DFT results

Formula	Symmetry	Case	measured	Functional	Result
TiSnO4	C2/m	-	-	r2SCAN+rVV10	ΔE_f -2.59 eV/atom
Y₂MgTlPb₂	Immm	spin-restricted	-	r²SCAN	mean atomic volume 27.3 Å3/atom
CaBeB₂O₅	P2₁/c	temperature: 300	-	Boltzmann equation in r2SCAN	κ_l,avg (300 K, phonon BTE, r2SCAN) 3.73 W/(m·K); lowest directional κ_L at room temperature (r2SCAN) 2.20 W/(m·K); lattice thermal conductivity anisotropy κ_max/κ_min at room temperature (r2SCAN) 2.4; mean fractional phonon linewidth ⟨Γ/ω⟩ at room temperature from r²SCAN 1.7 %; ratio of coherence conductivity κ_c to total lattice thermal conductivity κ_L at room temperature (BTE with the r2SCAN functional) 14 %
cubic double perovskite Sr₂AlNbO₆	-	-	-	an independent-particle absorption spectrum (r2SCAN, shifted to HSE06's gap)	birefringence value (Δn) at λ = 589 nm 0.000; index of refraction n for 589 nm light 2.09; computed energy of the absorption threshold above the fundamental gap 0.23 eV
Fe8N	I4/mmm	-	Fe8N (phase not stated): formation enthalpy -11.286 kJ/mol (298 K)	r²SCAN	ΔE_f -0.06 eV/atom
Li₆O₂(O₂)	C2/m	-	-	r²SCAN	K_0 80 GPa
PdBi	P6₃/mmc	-	-	r2SCAN+rVV10	ΔE_f -0.31 eV/atom
As₂S₃	C2	-	As2S3 (P21/c): volume 23.38 Å³/atom (diffraction)	r2SCAN+D4	mean atomic volume 24.4 Å3/atom
SrO₂	C2/c	-	-	r²SCAN	computed E_g 3.65 eV
Ba₃Ag₂	I4/mmm	-	-	r²SCAN	volumetric mass density 5.22 g cm⁻³; cohesive energy of the solid 2.56 eV/atom; total DOS at the Fermi energy 0.969 per eV per atom
Ba4BiAsO	I4mm	-	-	HSE06	computed E_g 1.12 eV
RbIn₄Br₅	R3̄m	-	-	r2SCAN+rVV10	mean atomic volume 36.2 Å3/atom
SmBiV₂O₈	I4̄m2	-	-	PBEsol	ΔE_f -2.54 eV/atom
K₂PdBr₃F	Amm2	-	-	an optimally tuned hybrid with spin-orbit coupling	computed E_g 4.18 eV
Ca3Mg3Ge2S8	R3m	-	-	r²SCAN	electron effective mass m* 0.36 m₀
CsSnCl3	Cmcm	-	CsSnCl3 (cubic perovskite, Pm-3m): band gap 2.83 eV (powder, 300 K, UV-visible diffuse reflectance)	HSE06	computed smallest direct gap 3.19 eV